DFT results

Compound & Space group & Case & Method & Remark & Result & experimental value \\
\hline
tetragonal MgAu2SnTe4 & No. 82 & - & PET-MAD-S 1.6 (machine-learned potential) & without LO-TO splitting & highest zone-center phonon frequency 250 cm⁻¹ & - \\
monoclinic NiPtTe10 & No. 12 & - & HSE06 hybrid DFT & - & formation energy -0.13 eV per atom & - \\
orthorhombic Sc2S3 & No. 62 & - & r2SCAN meta-GGA & - & formation energy -2.10 eV per atom & Sc2S3 (Fddd): formation enthalpy = -1171.5 kJ/mol (298 K) \\
monoclinic HfMnAu4 & No. 12 & sheared by +4.5% between the [010] and [100] axes & DFT-LDA & - & density of states within about 0.2 eV of the Fermi level 0.411 states/eV per atom; spin polarisation near the Fermi level 24.77 %; largest spin moment on one atom 3.858 μB & - \\
trigonal AlB2P2Sb & No. 156 & - & DFT (PBEsol) & - & volume 16.6 Å³ per atom & - \\
NaMgIrH6 & F-43m & - & MACE-MPA-0 (machine-learned potential) & - & shear modulus (Hill average) 35.60 GPa; Young's modulus (Hill average) 89.67 GPa; elastic constant C11 109.1 GPa; elastic constant C12 38.64 GPa; elastic constant C44 35.85 GPa; Poisson's ratio (Hill average) 0.260 & - \\
tetragonal HfGaAs & No. 129 & - & PET-OMat-S (machine-learned potential) & - & elastic constant C44 17.94 GPa; Poisson's ratio (Hill average) 0.348; longitudinal speed of sound in a polycrystal 3.812 km/s; transverse speed of sound in a polycrystal 1.841 km/s; elastic Debye temperature 230.5 K & - \\
tetragonal Sc2NbAlC & No. 123 & lattice parameters set to Sc2ZrAlC values & DFT (PBEsol) & - & resistivity times mean free path, ρλ (along c) 11.85 10⁻¹⁶ Ω m² & - \\
orthorhombic Pb2CdS3 & No. 71 & biaxially strained by +3% in the (001) plane & HSE06 hybrid DFT & - & calculated band gap 1.12 eV & - \\
Pd & - & - & EAM (force field) & - & volume 14.7 Å³ per atom & volume = 14.75 Å³/atom (diffraction) \\
trigonal Mg4SnZnO6 & No. 164 & - & DFT (PBEsol) & - & calculated band gap 0.56 eV & - \\
tetragonal NbCuRhAl & No. 99 & - & PET-MAD-S 1.6 (machine-learned potential) & - & lowest optical phonon at the zone centre (negative if imaginary) 124.8 cm⁻¹ & - \\
monoclinic KLaTi2O6 & No. 12 & - & SevenNet-0 (machine-learned potential) & without LO-TO splitting & highest zone-center phonon frequency 802 cm⁻¹ & - \\
monoclinic SrTaP2O8 & No. 12 & biaxially strained by -1% in the (001) plane & PET-OMAD-S (machine-learned potential) & - & lowest optical phonon at the zone centre (negative if imaginary) 39.01 cm⁻¹ & - \\
hexagonal WSi2 & No. 180 & biaxially strained by +2% in the (10-10) plane & r2SCAN+D3(BJ) & - & calculated band gap 0.17 eV & WSi2 (hexagonal, P6222): band gap = 0.4 eV (film, resistivity vs temperature) \\
rhombohedral Tl2Ga2AlAs5 & No. 160 & lattice parameters set to Tl2Ga2AlSb5 values & mTASK & - & density of states within about 0.2 eV of the Fermi level 0.048 states/eV per atom & - \\
MgPd5Se & P4/mmm & - & PET-OMat-S (machine-learned potential) & - & bulk modulus 123 GPa & - \\
tetragonal BaCa2Zn & No. 123 & - & r2SCAN meta-GGA & - & resistivity times mean free path, ρλ (in the basal plane) 18.86 10⁻¹⁶ Ω m²; resistivity times mean free path, ρλ (along c) 22.80 10⁻¹⁶ Ω m² & - \\
Lu2Hf2O5Se2 & I4/mmm & on the lattice of La2Hf2O5Se2 & DFT (PBEsol) & without LO-TO splitting & highest zone-center phonon frequency 772 cm⁻¹ & - \\
monoclinic Fr3Cs3H2Br4 & No. 12 & - & DFT (PBEsol) & - & bulk modulus 10 GPa & - \\
Ba2CdBiAs & Cmc21 & - & r2SCAN+SOC & - & volume 36.4 Å³ per atom & - \\
monoclinic MgZn2Se2Te & No. 8 & - & PET-OMat-S (machine-learned potential) & - & formation energy -0.79 eV per atom & - \\
orthorhombic AgAlS2 & No. 33 & under 4 GPa & DFT (PBEsol) & - & static dielectric constant 8.2 & - \\
Cu2TiF6 & P-31m & - & HSE06 hybrid DFT & - & formation energy -2.50 eV per atom & - \\
trigonal InSbSSe2 & No. 156 & sheared by +4.5% between the [11-20] and [1-100] axes & r2SCAN+D3(BJ) & - & energy relative to the unstrained cell 2.875 meV/atom; shear stress 0.711 GPa & - \\
rhombohedral Nb2Mo3 & No. 166 & - & r2SCAN meta-GGA & - & volume 16.5 Å³ per atom & - \\
tetragonal V2Ag3 & No. 139 & - & WC & - & density of states within about 0.2 eV of the Fermi level 1.168 states/eV per atom & - \\
orthorhombic La2Co5PtAl4 & No. 65 & - & DFT (PBEsol) & - & mean distance from Co to its 8 nearest neighbours 2.540 Å & - \\
cubic RuNiZnGa & No. 216 & - & rVV10 & without LO-TO splitting & highest zone-center phonon frequency 221 cm⁻¹ & - \\
InAl6N7 & R3m & +0.5% uniaxial strain along [0001] & rev-vdW-DF2 & - & calculated band gap 1.33 eV & - \\
LaPtGe3 & I4mm & +3% uniaxial strain along [001] & r2SCAN+SOC & - & calculated band gap 0.00 eV & - \\
Ga4Al2As5Sb & P3m1 & - & r2SCAN meta-GGA & - & lowest optical phonon at the zone centre (negative if imaginary) 37.78 cm⁻¹; mean lattice thermal conductivity at 300 K 28.00 W/(m K); lattice thermal conductivity across the c axis at 300 K 32.53 W/(m K); mean lattice thermal conductivity at 300 K with a single isotope of each element 28.53 W/(m K) & - \\